HSE predicts that As2Ga3In3N3P (P1, triclinic) (at 4.5 GPa) has a density of states within about 0.4 eV of the Fermi level of 0.096 states/eV per atom. LAK predicts that NiO6Y2Zn (R-3, rhombohedral) (on the lattice of Y2PdZnO6) has a calculated smallest direct gap of 1.857 eV. HSE gives CuGeS3Y (P21/m, monoclinic) a calculated band gap of 1.90 eV. GGA-PBEsol gives C2Cr3Ga (P63/mmc, hexagonal) a lowest optical phonon at the zone centre (negative if imaginary) of 66.82 cm⁻¹. r²SCAN predicts that sodalite-type Al6O12SSr4 has a bulk modulus of 90 GPa. r2SCAN+D3(BJ) gives Br6C18 (Fdd2, orthorhombic) (at 4.5 GPa) a volume of 15.8 Å³/atom. Experimentally, Br6C18 (Fdd2) at ambient pressure has a volume of 19.28 Å³/atom (150 K, diffraction). vdW-DF2 predicts that CdHg3Se4 (R3m) has an elastic constant C44 of 8.86 GPa, a Poisson's ratio (Hill average) of 0.364, a longitudinal speed of sound in a polycrystal of 2.745 km/s, a transverse speed of sound in a polycrystal of 1.268 km/s and an elastic Debye temperature of 131.7 K. PET-OMAD-S (machine-learned potential) predicts that Cu3Nb4 (I4/mmm, tetragonal) has a formation energy of 0.07 eV/atom. rev-vdW-DF2 gives C3GeSi2 (P3m1, trigonal) a density of states within about 0.2 eV of the Fermi level of 0.250 states/eV per atom. r²SCAN predicts that Ba2Ge2NiO7 (P-421m, tetragonal) has a largest spin moment on one atom of 1.632 μB. WC gives MnPd4Sc5 (P4/mmm, tetragonal) (spins ferromagnetic) a net magnetic moment of 0.10 μB/atom. PBEsol+SOC predicts that TaRhCoPt (Pmmm) (+1% uniaxial strain along [001]) has a net magnetic moment of 0.17 μB/atom. PBEsol+U gives Ga2GdLaNi4 (P-6m2, hexagonal) a density of states within about 0.2 eV of the Fermi level of 0.636 states/eV per atom, a spin polarisation near the Fermi level of 4.32 % and a largest spin moment on one atom of 6.922 μB. rVV10 gives C26H26Br2N2O3 (P-1) (remark: doubtful) a mean electron effective mass of 6.02 m_e. r²SCAN gives C5FeS5 (C2/c, monoclinic) (at 2 GPa) (remark: doubtful) a mean electron effective mass of 3.75 m_e. GGA-PBEsol predicts that CdAsP (C2) (at 0.5 GPa) has a volume of 20.4 Å³/atom.